Na2LiSbO4 in P-6m2, +1% biaxial strain in the (0001) plane, other dimensions held
functional: MACE-MPA-0 (machine-learned potential)
remark: without LO-TO splitting
highest-frequency Γ mode without LO–TO splitting: 780 cm⁻¹

SnSe, 2D sheet, under an in-plane biaxial strain of +2.25%
functional: PBE
remark: without LO-TO splitting
highest-frequency Γ mode without LO–TO splitting: 198 cm⁻¹

PbO, 2D sheet, uniaxial ε = +0.5% along the shortest lattice translation
functional: rev-vdW-DF2
remark: without LO-TO splitting
highest-frequency Γ mode without LO–TO splitting: 488 cm⁻¹

VZrHf2 in Imm2, No. 44
functional: PET-OMat-S (machine-learned potential)
remark: without LO-TO splitting
highest-frequency Γ mode without LO–TO splitting: 198 cm⁻¹

Al7Ag in P-6m2, No. 187
functional: EAM (force field)
remark: without LO-TO splitting
highest-frequency Γ mode without LO–TO splitting: 273 cm⁻¹

ordered Mg0.25Hg0.25Zn0.5O in P3m1, No. 156, strained +2.25% in shear between [0001] and [1-100]
functional: PBE
remark: without LO-TO splitting
highest-frequency Γ mode without LO–TO splitting: 557 cm⁻¹

InZn2PO2 in I4/mmm, No. 139
functional: MACE-MPA-0 (machine-learned potential)
remark: without LO-TO splitting
highest-frequency Γ mode without LO–TO splitting: 455 cm⁻¹

Al2GaN3 in P3m1, No. 156, ε_[0001] = +3%, uniaxial
functional: PBEsol
remark: without LO-TO splitting
highest-frequency Γ mode without LO–TO splitting: 739 cm⁻¹

rutile TiO2 in P42/mnm, +0.5% biaxial strain in the (001) plane
functional: Buckingham (force field)
remark: without LO-TO splitting
highest-frequency Γ mode without LO–TO splitting: 855 cm⁻¹
lab value: unstrained TiO2 (rutile, P42/mnm): highest zone-centre phonon = 826 cm⁻¹ (Raman-active B2g mode)

GaAlNP in R3m
functional: PET-OMAD-S (machine-learned potential)
remark: without LO-TO splitting
highest-frequency Γ mode without LO–TO splitting: 665 cm⁻¹

Cu2O in Pn-3m
functional: PBE
remark: without LO-TO splitting
highest-frequency Γ mode without LO–TO splitting: 609 cm⁻¹
lab value: highest zone-centre phonon = 605 cm⁻¹ (cuprite, single crystal, infrared reflectance with Kramers-Kronig transformation)

MgSc2O4 in R3m, No. 160
functional: rigid-ion Morse (force field)
remark: without LO-TO splitting
highest-frequency Γ mode without LO–TO splitting: 867 cm⁻¹

rhombohedral GeTe, -2.4% isotropic strain within the (10-10) plane
functional: PET-OMAD-S (machine-learned potential)
remark: without LO-TO splitting
highest-frequency Γ mode without LO–TO splitting: 113 cm⁻¹
lab value: unstrained GeTe (rhombohedral, R3m): highest zone-centre phonon = 123 cm⁻¹ (A1 mode, Raman)

tetragonal ZnF2
functional: PBE+U
remark: without LO-TO splitting
highest-frequency Γ mode without LO–TO splitting: 493 cm⁻¹
lab value: highest zone-centre phonon = 522 cm⁻¹ (polarized Raman scattering at room temperature)

ordered PbS0.2Se0.2Te0.6 in I4mm, No. 107
functional: LDA
remark: without LO-TO splitting
highest-frequency Γ mode without LO–TO splitting: 194 cm⁻¹

ordered Sc0.5In0.5N in P-3m1, No. 164
functional: PET-MAD-S 1.6 (machine-learned potential)
remark: without LO-TO splitting
highest-frequency Γ mode without LO–TO splitting: 632 cm⁻¹

ordered PbZr0.5Ti0.5O3 in Pmm2, No. 25, -1% isotropic strain within the (001) plane
functional: MACE-MPA-0 (machine-learned potential)
remark: doubtful: it relaxed to a cell whose proportions differ from the given one's by over 8%; without LO-TO splitting
highest-frequency Γ mode without LO–TO splitting: 751 cm⁻¹

LuScAl2O6 in P21/c
functional: PBEsol
remark: without LO-TO splitting
highest-frequency Γ mode without LO–TO splitting: 800 cm⁻¹

CuAu-ordered InCuSe2
functional: optB88-vdW
remark: without LO-TO splitting
highest-frequency Γ mode without LO–TO splitting: 200 cm⁻¹
lab value: InCuSe2 (I-42d): highest zone-centre phonon = 212 cm⁻¹ (unpolarised far-infrared reflectivity)

chalcopyrite AgInSe2 in I-42d
functional: PBE
remark: without LO-TO splitting
highest-frequency Γ mode without LO–TO splitting: 192 cm⁻¹
lab value: highest zone-centre phonon = 219 cm⁻¹ (single crystal, polarised far-infrared reflectivity at room temperature)

ordered AlP0.5As0.5 in R3m, No. 160
functional: PET-OMAD-S (machine-learned potential)
remark: without LO-TO splitting
highest-frequency Γ mode without LO–TO splitting: 412 cm⁻¹

Sn3Mg5Cs2 in I4/mmm, No. 139
functional: PET-OMAD-S (machine-learned potential)
remark: without LO-TO splitting
highest-frequency Γ mode without LO–TO splitting: 260 cm⁻¹

HfTi3Se8 in Cm
functional: GFN1-xTB (tight binding)
remark: without LO-TO splitting
highest-frequency Γ mode without LO–TO splitting: 276 cm⁻¹

AlZn in R-3m, No. 166, +1% isotropic strain within the (0001) plane
functional: PBE+D3
remark: without LO-TO splitting
highest-frequency Γ mode without LO–TO splitting: 297 cm⁻¹

WTiO4 in Cmmm, No. 65
functional: CHGNet 0.3.0 (machine-learned potential)
remark: doubtful: it relaxed to a cell whose proportions differ from the given one's by over 8%; without LO-TO splitting
highest-frequency Γ mode without LO–TO splitting: 502 cm⁻¹

schiavinatoite (BNbO4)
functional: SevenNet-l3i5 (machine-learned potential)
remark: without LO-TO splitting
highest-frequency Γ mode without LO–TO splitting: 919 cm⁻¹

GaN
functional: optB88-vdW
remark: without LO-TO splitting
highest-frequency Γ mode without LO–TO splitting: 655 cm⁻¹
lab value: highest zone-centre phonon = 692 cm⁻¹ (300 K, inelastic x-ray scattering)

Fe2MnNi in P3m1
functional: MACE-MPA-0 (machine-learned potential)
remark: without LO-TO splitting
highest-frequency Γ mode without LO–TO splitting: 234 cm⁻¹

alpha-WO3 in P4/ncc, No. 130, at 4 GPa
functional: PBEsol
remark: without LO-TO splitting
highest-frequency Γ mode without LO–TO splitting: 1073 cm⁻¹

ordered Cd0.5Zn0.5Te in P-4m2, No. 115
functional: r²SCAN
remark: without LO-TO splitting
highest-frequency Γ mode without LO–TO splitting: 169 cm⁻¹

WSe2, 2D sheet
functional: PBEsol
remark: without LO-TO splitting
highest-frequency Γ mode without LO–TO splitting: 309 cm⁻¹

VTaC2 in P4/mmm, No. 123
functional: PET-OMat-S (machine-learned potential)
remark: without LO-TO splitting
highest-frequency Γ mode without LO–TO splitting: 674 cm⁻¹